Computed values

Crystal; Symmetry; System; experimental value; Method; Result
LuB2C2; No. 127; -; -; r2SCAN+rVV10; formation energy -0.5 eV/atom
In4HgP4S; No. 160; -; -; r2SCAN+rVV10; volume 26 Å³/atom
SrCaICl3; P21; -; -; r2SCAN+rVV10; static dielectric constant 10
PtBr2 (platinum(II) bromide); No. 58; -; -; hybrid DFT (HSE06); calculated band gap 2.0 eV
cubic double perovskite barium magnesium tungstate; -; temperature: 300; -; Boltzmann equation in PET-MAD, on a structure that the potential relaxed and DFT didn't; "mean lattice thermal conductivity at 300 K by the Boltzmann equation in a learned potential 8.42 W/(m K); lattice thermal conductivity in its best direction at 300 K by the Boltzmann equation in a learned potential 8.42 W/(m K); lattice thermal conductivity in its worst direction at 300 K by the Boltzmann equation in a learned potential 8.42 W/(m K); ratio of the best direction's lattice thermal conductivity to the worst's at 300 K by the Boltzmann equation in a learned potential 1.00; mean lattice thermal conductivity with one isotope of each element at 300 K by the Boltzmann equation in a learned potential 8.53 W/(m K); mean width of the phonons, as a share of their frequency, at 300 K by the Boltzmann equation in a learned potential 1.4 %"
lanthanum yttrium ruthenium boride LaYRu4B4; No. 22; -; -; DFT (r2SCAN); formation energy -0.6 eV/atom
ClO2PF6; No. 35; -; -; BSE on r2SCAN; "linear dichroism of the O K edge 10.513 Mb; depth of the O K edge's first peak under the conduction band by the Bethe-Salpeter equation 5.8 eV"
TiB2O5; No. 52; -; -; r2SCAN+rVV10; volume 15 Å³/atom
monoclinic silver carbonate; -; -; volume = 12.57 Å³/atom (diffraction); r2SCAN+D4; volume 12 Å³/atom
sodium lithium tantalum sulfide Na5Li4Ta3S12; No. 31; -; -; r2SCAN, for one domain at 0 K; size of the longitudinal piezoelectric coefficient d along c 73.4 pC/N
PbTlTeI; No. 36; -; -; r2SCAN+rVV10; "density 7.61 g/cm³; energy above competing phases 32 meV/atom; cohesive energy 2.93 eV/atom"
Na12BeTe3F8; I-43m; -; -; DFT (r2SCAN); "shear modulus 23 GPa; Young's modulus 57 GPa"
rubidium thallium vanadium oxide Rb9Tl7V8O28; No. 156; -; -; hybrid DFT (HSE06); calculated band gap with spin-orbit coupling 3.31 eV
beryllium thorium telluride Be2ThTe4; No. 66; -; -; DFT (r2SCAN); "density 6.57 g/cm³; energy above competing phases 92 meV/atom; cohesive energy 4.01 eV/atom"
AgAuTe; Cmcm; -; -; HSE06 with spin-orbit coupling; "spin splitting at the conduction edge in HSE06 0.000 meV; band gap with spin-orbit coupling in HSE06 0.39 eV; spin splitting at the valence edge in HSE06 0.000 meV; Rashba coefficient of the conduction edge in HSE06 0.00 eV Å; Rashba coefficient of the valence edge in HSE06 0.00 eV Å; excess of the least direct gap over the band gap with spin-orbit coupling in HSE06 0.43 eV"
CoVO3; P-1; -; -; derived from harmonic phonons (r2SCAN+U, with PBEsol+U's Born charges); harmonic heat capacity per volume at 298 K by r2SCAN+U 3.11 MJ/(m³·K)